First-principles data

CaSnO3 (Pm-3m) (on the lattice of CaTiO3) was studied in PBEsol, where its m$_{e}$* equals 0.30 mₑ.
Within MACE-MPA-0 (machine-learned potential), Ag3Hg (Pm-3m) is found to have a longitudinal sound velocity v$_{l}$ (polycrystalline) of 2.964 km/s, a shear sound speed (polycrystalline) of 1.320 km/s and a Debye temperature (elastic) of 166.2 K.
Ga$_{2}$NP (Cm, monoclinic) (uniaxial strain ∥ [100]: -1%) was studied in PET-OMat-S (machine-learned potential), where its energy relative to the unstrained structure equals 0.851 meV per atom and its uniaxial tensile stress (negative in compression) equals -1.710 GPa.
Al$_{5}$Cu$_{2}$Ni (Pmm2, orthorhombic) was studied in PBE (remark: doubtful: it includes the strain energy of another functional's geometry), where its ΔH$_{f}$ equals -0.2 eV/atom.
Within r2SCAN, W4MoC5 (Cm) (at 5 GPa) is found to have a unit-cell edge length a of 7.567 Å, a lattice constant b of 2.903 Å, a lattice constant c of 9.858 Å, a mass per unit volume of 14.35 g/cm3, a mean nearest-neighbor separation of 2.190 Å and a minimum first-shell coordination distance d$_{min}$ of C of 2.186 Å.
Within LDA, Ga$_{3}$InSe$_{3}$S (P3m1, trigonal) (-0.8% isotropic strain within the (0001) plane) is found to have an energy relative to the unstrained structure of 1.110 meV per atom and an avg. in-plane stress (+ = tension) of -0.926 GPa.
HfTiCN (Cm, monoclinic) (uniaxial strain ∥ [010]: +0.75%) was studied in r2SCAN, where its DOS near E$_{F}$ (about ±0.4 eV) equals 0.271 states/eV per atom.
Within MACE-MPA-0 (machine-learned potential), HgCdPdEu (F$\bar{4}$3m, cubic) is found to have a shear modulus (VRH average) of 1.26 GPa, an aggregate Young's modulus Y (VRH) of 3.73 GPa, a C11 of 51.66 GPa, a C12 of 43.08 GPa, a C44 of 0.36 GPa and a Hill-averaged Poisson ratio of 0.486.
Al$_{3}$Ni (R$\bar{3}$m, rhombohedral) was studied in LDA, where its DOS near E$_{F}$ (about ±0.2 eV) equals 0.296 states/eV per atom and its Fermi velocity averaged over the Fermi surface equals 6.907 10⁵ m/s.
VSSe (P6$_{3}$mc, hexagonal) was studied in PBE+D3(BJ), where its ΔH$_{f}$ equals -0.8 eV/atom.
PbSi$_{4}$C$_{4}$Sn (R3m, rhombohedral) was studied in LDA (remark: doubtful), where its DOS near E$_{F}$ (about ±0.2 eV) equals 0.153 states/eV per atom.
Within GW (G₀W₀@PBE), TiSrO$_{3}$ (R3m, rhombohedral) (+0.75% isotropic strain within the (11$\bar{2}$0) plane) is found to have a calculated direct gap E$_{g}$,dir of 4.259 eV. Measurements on unstrained TiSrO3 (cubic perovskite, Pm-3m) find a smallest direct gap of 3.77 eV (single crystal, 300 K, spectroscopic ellipsometry).
Within LDA, NbTa$_{3}$O$_{10}$ (Pm, monoclinic) (biaxially strained by +3.6% in the (001) plane, cell otherwise fixed) is found to have a mean nearest-neighbor separation of 1.849 Å, a minimum first-shell coordination distance d$_{min}$ of Ta of 1.800 Å and a maximum first-shell bond length around tantalum of 2.018 Å.
Si$_{2}$GeSn (P$\bar{4}$m2, tetragonal) (+2% isotropic strain within the (001) plane) was studied in PBEsol, where its strain component in the direction normal to (001) equals -1.703 %.
Ni$_{2}$Co$_{2}$Fe$_{3}$ (Cm, monoclinic) was studied in EAM (force field), where its B$_{0}$ equals 156 GPa.
Within r2SCAN, ZnSnO$_{2}$ (P4mm, tetragonal) is found to have a calculated bandgap energy of 0.0 eV.
In$_{2}$BN$_{3}$ (Cmc2$_{1}$, orthorhombic) was studied in PET-OMAD-S+D3(BJ) (machine-learned potential), where its average volume per atom equals 11 Å3/atom.
K$_{2}$B$_{4}$MnO$_{9}$ (C2, monoclinic) was studied in PBE+U, where its unit-cell edge length a equals 8.642 Å, its lattice constant b equals 9.550 Å, its lattice constant c equals 6.489 Å and its lattice angle β of the conventional cell equals 126.3 deg.
Within LDA, Bi$_{5}$SbSe$_{6}$ (P3m1, trigonal) is found to have an average volume per atom of 28 Å3/atom.
Within r2SCAN, V$_{5}$SrBa$_{4}$O$_{14}$ (P$\bar{3}$m1, trigonal) is found to have a largest local spin magnetic moment μ$_{spin}$ of 2.240 μ_B.
rock-salt SrS (at 3 GPa) was studied in TPSS, where its m$_{e}$* equals 0.40 mₑ.
Within PBE+D3(BJ), HfWSSe$_{3}$ (P3m1, trigonal) is found to have a mass per unit volume of 8.262 g/cm3, a mean nearest-neighbor separation of 2.564 Å, a unit-cell edge length a of 3.414 Å, a lattice constant c of 12.57 Å and an average distance from the Hf site to its 6 nearest neighbors of 2.633 Å.
LiAsF$_{6}$ (R$\bar{3}$, rhombohedral) was studied in PET-MAD-S 1.6 (machine-learned potential), where its average volume per atom equals 12 Å3/atom.
Within LDA, InAgClBr (Amm2, orthorhombic) is found to have a m$_{e}$* of 0.41 mₑ.
Within GLLB-SC, an atomically thin sheet of HgPbSe$_{2}$ (biaxial strain ε$_{∥}$ = +0.75%) (remark: doubtful) is found to have a m$_{h}$* (harmonic average over directions) of 0.110 mₑ.
An atomically thin sheet of GaS was studied in r2SCAN, where its electron affinity equals 3.7 eV.
Zn$_{8}$S$_{5}$Se$_{3}$ (P3m1, trigonal) (+1% isotropic strain within the (0001) plane) was studied in r2SCAN, where its m$_{h}$* (harmonic average over directions) equals 0.460 mₑ, its energy relative to the unstrained structure equals 1.781 meV per atom and its avg. in-plane stress (+ = tension) equals 1.432 GPa.
CuPbK$_{2}$Br$_{6}$ (Fm$\bar{3}$m, cubic) was studied in PBEsol, where its average volume per atom equals 31 Å3/atom.
Al$_{7}$PAs$_{6}$ (Imm2, orthorhombic) was studied in LDA, where its m$_{h}$* (harmonic average over directions) equals 0.372 mₑ.
TiZrPb$_{2}$O$_{6}$ (Pmm2, orthorhombic) was studied in RPBE (remark: doubtful: it includes the strain energy of another functional's geometry), where its ΔH$_{f}$ equals -2.2 eV/atom.
Within PBEsol, GaIn$_{3}$N$_{3}$As (P3m1, trigonal) (shear strain of +4.5% between the [0001] and [11$\bar{2}$0] directions) is found to have a calculated bandgap energy of 0.0 eV.
VSr$_{3}$NaO$_{6}$ (R$\bar{3}$c, rhombohedral) was studied in PBE+U, where its unit-cell edge length a equals 9.647 Å and its lattice constant c equals 11.56 Å.